According to GGA-PBEsol, the (100) surface plane of lanthanum nickel germanide (LaNi2Ge2) (I4/mmm) (4.2 Å thick layer) has a mean nearest-neighbor separation of 2.402 Å, a film thickness t from the outermost nuclear positions of 2.585 Å and a shortest interatomic distance of 2.343 Å.
At the GGA-PBEsol level, a (110)-oriented intermetallic RhPtPb4 surface (Cmme) (10.1 Å thick layer) shows a work function of 4.1 eV.
According to MEAM (force field), intermetallic Ni3Al4 (C2/m) (remark: doubtful: it relaxed to a cell whose proportions differ from the given one's by over 8%) has a G_VRH of 45.69 GPa and a Young's modulus (Voigt–Reuss–Hill average) of 120.9 GPa.
At the GGA-PBE level, Cd2SeS (P-4m2) shows a bulk modulus B of 50 GPa.
At the GGA-PBEsol level, the (001) surface of HfGeO4 (I41/a) (5.2 Å film) shows an ionization energy of 7.5 eV.
At the GGA-PBEsol level, the (110) surface of zinc-blende GaN (F-43m) (4.9 Å film) shows a surface energy of 2.0 J m⁻².
According to WC, HfTiZrNbO8 (P2) has a near-Fermi-level density of states (DOS, window half-width ≈ 0.4 eV) of 0.328 states/eV per atom, a spin polarisation near the Fermi level of 54.80 % and a largest on-site spin moment of 0.390 μB.
At the GGA-PBE level, a neutral H interstitial in TiNbAl6 (C2/m) (24-atom cell) shows a near-Fermi-level density of states (DOS, window half-width ≈ 0.4 eV) of 0.260 states/eV per atom.
At the r²SCAN level, hafnium nickel germanide (Hf4Ni7Ge6) (Im-3m) shows a calculated electronic band gap of 0.0 eV.
According to GGA-PBEsol, MgHf2O5 (Cmcm) has a calculated electronic band gap of 4.8 eV.
According to GGA-PBEsol, titanium tantalum niobium carbide (TiTaNbC3) (Imm2) has a unit cell dimension a of 3.113 Å, a b of 4.398 Å, a lattice parameter c of 9.332 Å, a crystallographic density Dx of 9.298 g/cm^3, a mean nearest-neighbor separation of 2.184 Å and a shortest interatomic distance of 2.177 Å.
At the r²SCAN level, a (0001)-oriented A-type Y2O3 surface (11.8 Å thick layer) shows an ionization energy of 6.6 eV.
According to GGA-PBEsol, a (110)-oriented CsCl-type NiAl surface (16.2 Å thick layer) has a work function of 4.9 eV. Experimentally, it has a work function of 4.81 eV (CsCl structure (B2), (110) face, photoemission low-energy cutoff).
According to GGA-PBEsol, a neutral scandium-site vacancy (site 1 of 2) in scandium aluminum nitride (Sc3Al2N5) (R-3m) (40-atom supercell) has a mean outward relaxation of the nearest neighbours around the defect of 0.093 Å and a greatest distance moved by any host atom of 0.103 Å.
According to GGA-PBE, the (110) surface plane of cesium sodium scandium fluoride (Cs2NaScF6) (Fm-3m) (12.1 Å thick layer) has an electron affinity (EA) of 1.0 eV.
At the DFT-LDA level, a sheet of ZrTe2 (P-3m1) (3 layers) shows a near-Fermi-level density of states (DOS, window half-width ≈ 0.2 eV) of 0.330 states/eV per atom.
According to r²SCAN, Y2Re4SiGeC2 (Amm2) has an average distance from Ge to its 6 nearest neighbors of 2.531 Å.
At the DFT-LDA level, a (001)-oriented alpha-KBH4 surface (F-43m) (10.0 Å thick layer) shows an electron affinity (EA) of 1.3 eV.
According to GGA-PBE, the (001) surface plane of zirconium tin oxide (ZrSnO4) (I4_1/amd) (6.9 Å thick layer) has a mean nearest-neighbor separation of 2.036 Å, a film thickness t from the outermost nuclear positions of 5.511 Å and a shortest interatomic distance of 1.949 Å.
According to GGA-PBEsol, the (110) surface of beta-brass (CuZn) (Pm-3m) (10.3 Å film) has a surface energy of 1.4 J m⁻².
According to DFT-LDA, a neutral bismuth-site vacancy (site 1 of 2) in magnesium bismuth titanium oxide (MgBi2TiO6) (R3) (30-atom supercell) has a mean outward relaxation of the nearest neighbours around the defect of 0.137 Å and a greatest distance moved by any host atom of 0.293 Å.
According to SevenNet-0 (machine-learned potential), YNi2 (Fd-3m) has a cell volume per atom of 15 A^3/atom. In the lab, YNi2 (Fd-3m) shows a volume of 15.26 Å³/atom (diffraction).
At the r²SCAN level, a (110)-oriented Nb2Cr2CN surface (P4mm) (8.6 Å thick layer) (remark: doubtful) shows a work function of 4.1 eV.
According to TPSS, cesium cadmium mercury chloride (Cs2CdHgCl6) (Fm-3m) has a me* of 0.20 m0.